Simulation summary

DFT-PBE run on zinc-blende AlP (110) (space group F-43m, no. 216), 5.8 Å thick layer finished: conduction band minimum below the vacuum level = 5.14 eV
DFT-PBE run on rock-salt PbSe (space group Fm-3m), Ag substituting for Pb, 12.5% Ag finished: lattice parameter a = 6.131 Å, ⟨dNN⟩ (dopant site, 6-fold coordination) = 2.984 Å, relative variation of the volume per atom = -4.163 %
DFT (r2SCAN) run on Y4C4I3Br, sheet (remark: doubtful: it includes the strain energy of another functional's geometry) finished: E_f = -1.22 eV/atom
PBE0@PBE run on In2GaAl2As5 (space group Cm) finished: calculated widest DOS gap near the Fermi level EF = 1.561 eV, calculated occupied-unoccupied gap = 1.561 eV
PW91 run on wurtzite CdTe (10-10), 11.9 Å thick layer finished: conduction band minimum below the vacuum level = 4.09 eV; vs observed: CdTe (F-43m): electron affinity = 4.28 eV
DFT (r2SCAN) run on Ti2CoCuSb2 (space group R3m, no. 160) (remark: doubtful: it includes the strain energy of another functional's geometry) finished: E_f = -0.34 eV/atom
PET-OMat-S (machine-learned potential) run on rutile VO2 (100) (space group P42/mnm, no. 136), 6.8 Å thick layer finished: specific surface energy = 1.04 J/m2
DFT-PBEsol run on TiSb2, (101) film, about 11 Å thick finished: DOS near EF (about ±0.2 eV) = 0.629 states/eV per atom
DFT-PBE run on V6GaSi (space group Pm-3, no. 200), As_Si center, site fraction 1/4 finished: lattice parameter a = 4.749 Å, ⟨dNN⟩ (dopant site, 12-fold coordination) = 2.669 Å, relative variation of the volume per atom = 0.325 %
PBE+D3(BJ) run on 1T-ZrTe2 (space group P-3m1, no. 164), Sb_Te center, site fraction 1/18 finished: DOS near EF (about ±0.4 eV) = 0.371 states/eV per atom
DFT-PBEsol run on RuPtCoAl3 (space group P4mm, no. 99), Ni_Ru center, site fraction 1/4 (remark: doubtful) finished: total magnetization of the cell = 1.424 Bohr magnetons
SevenNet-0 (machine-learned potential) run on CsRbO6Cl2 (space group R3m, no. 160) finished: E_f = -0.79 eV/atom